Calculated properties

We ran vdW-DF3-opt2 on KSbO in P21/m and found that its crystallographic density D_x is 4.07 g/cm3, its formation energy with respect to competing phases is 114 meV atom⁻¹ and its N(E_F) is 0.01 per eV per atom.
We ran r²SCAN+rVV10 on Ga5Cu2Li3Se10 in C222 and found that its magnetic moment per atom is 0.00 μB/atom.
We ran DFT-PBE on LiH in R3m and found that its magnetic moment per atom is 0.00 μB/atom.
We ran r²SCAN+U on Co2Ba2O5 in P4/mmm and found that its largest site-resolved magnetic moment is 2.77 μB, its net magnetization is 0.00 T and its energy by which FM order is favored over the best competing order is -189 meV per magnetic atom.
When Au5NaRb3Cs in P4mm is calculated with DFT-r2SCAN, the atomic volume is 32.4 A^3/atom.
When WCuO4 in P21 is calculated with DFT-r2SCAN, the current spin polarization along the optimal direction is 0.0 %, the largest altermagnetic band splitting is 0.00 eV, the avg. altermagnetic splitting ΔE_avg is 0.000 eV and the energy gain of the most stable altermagnetic configuration over the lowest non-altermagnetic one is -3.0 meV per magnetic atom.
We ran an optimally tuned hybrid (PBE-based) on CaYO4N in Cm and found that its tuned fraction of short-range exact exchange is 28.2 % and its spread of the Wannier function used for tuning is 1.33 Å².
When TiAg2Cs2Te4 in P42/nnm is calculated with DFT-PBE, the ΔE_f is -0.75 eV atom⁻¹.
We ran DFT-r2SCAN on SrCu2GeSe4 in Ama2 and found that its atomic volume is 26.0 A^3/atom.
When TbHO in Pnma is calculated with DFT-PBE (remark: 4f levels left out), the calculated VBM–CBM gap is 3.54 eV.
We ran TASK on ZnGeAs2 in Pm and found that its calculated VBM–CBM gap is 0.27 eV. In the lab, ZnGeAs2 (chalcopyrite, I-42d) shows a band gap of 1.16 eV.
When U2Li7N6 in Cmmm is calculated with DFT-r2SCAN, the largest site-resolved magnetic moment is 0.44 μB, the net magnetization is 0.00 T, the absolute spin polarisation at the Fermi level is 0.0 % and the energy by which FM order is favored over the best competing order is -6 meV per magnetic atom.
When Rh5MnTi2Sc2 in R-3m is calculated with DFT-r2SCAN, the crystallographic density D_x is 8.16 g/cm3, the formation energy with respect to competing phases is 19 meV atom⁻¹, the atomization energy per atom is 5.66 eV atom⁻¹ and the N(E_F) is 0.54 per eV per atom.
We ran DFT-r2SCAN on Th3NbSn2Ge3 in P63/mcm and found that its ΔE_f is -0.67 eV atom⁻¹.
We ran DFT-r2SCAN on ZnP2O6 in I-42m (no spin) and found that its calculated direct band gap is 5.86 eV.
We ran DFT-r2SCAN on Co3Ce2Ge5 in Ibam and found that its crystallographic density D_x is 8.16 g/cm3, its formation energy with respect to competing phases is 2 meV atom⁻¹, its atomization energy per atom is 4.69 eV atom⁻¹ and its N(E_F) is 0.65 per eV per atom.
We ran r²SCAN+rVV10 on LiScIn2Cl6 in Fm-3m and found that its ΔE_f is -1.84 eV atom⁻¹.
We ran DFT-PBE on ordered Hf0.5Zr0.5Cl4 in P2 and found that its atomic volume is 35.7 A^3/atom.
When Ag3NaO2 in Ibam is calculated with DFT-PBE, the ΔE_f is -0.48 eV atom⁻¹.
When Ir3Cr3SiP2 in Amm2 is calculated with DFT-PBE, the energy by which FM order is favored over the best competing order is -195 meV per magnetic atom.
We ran DFT-r2SCAN on Pb2CaSrO6 in Pmn21 and found that its atomic volume is 14.2 A^3/atom.
We ran DFT-r2SCAN on VB4N4 in P63/mmc and found that its crystallographic density D_x is 4.18 g/cm3, its formation energy with respect to competing phases is 518 meV atom⁻¹, its atomization energy per atom is 6.21 eV atom⁻¹ and its N(E_F) is 0.18 per eV per atom.
When TiLiP2S6 in C2 (double counting: following, kelvin: 600) is calculated with PBEsol+DMFT at 600 K, paramagnetic, the DMFT band gap in the paramagnetic phase is 0.3 eV, the largest long-lived local moment along one axis in paramagnetic DMFT is 1.0 μB and the highest DMFT-calculated instantaneous local moment along the quantization axis is 1.50 μB.
We ran DFT-r2SCAN on Zn2Si2BN5 in P21 and found that its atomic volume is 9.3 A^3/atom.
We ran DFT-r2SCAN on Nb3Si in Cmmm and found that its atomic volume is 16.9 A^3/atom. When Nb3Si (Pm-3m) is measured, the volume is 18.79 Å³/atom (diffraction).
When CsRuNb2Te6 in P21/m is calculated with the learned potential PET-MAD, at its own relaxed structure and not DFT's, the average atomic volume at the MLIP-relaxed geometry is 35.34 A^3/atom, the formation energy after relaxation with a machine-learned potential only is -0.652 eV atom⁻¹ and the energy above hull after MLIP-only relaxation is 14 meV atom⁻¹.
When Os3Cr in P63/mmc is calculated with DFT-r2SCAN, the atomic volume is 13.4 A^3/atom.
We ran DFT-r2SCAN on BeCu4Sc in R3m and found that its magnetic moment per atom is 0.00 μB/atom.
When Co2TaHf in Fm-3m is calculated with DFT-PBEsol, the magnetic moment per atom is 0.00 μB/atom.
When As2Te3 in C2/m is calculated with rev-vdW-DF2, the crystallographic density D_x is 6.41 g/cm3, the formation energy with respect to competing phases is 54 meV atom⁻¹ and the N(E_F) is 0.26 per eV per atom. In the lab, As2Te3 (monoclinic, C2/m) shows a density of 6.25 g/cm³.
When Heusler MnRh2Si is calculated with DFT-PBE, the ΔE_f is -0.56 eV atom⁻¹.
We ran r²SCANh on TiLi5P3 in C2/c and found that its atomic volume is 16.6 A^3/atom.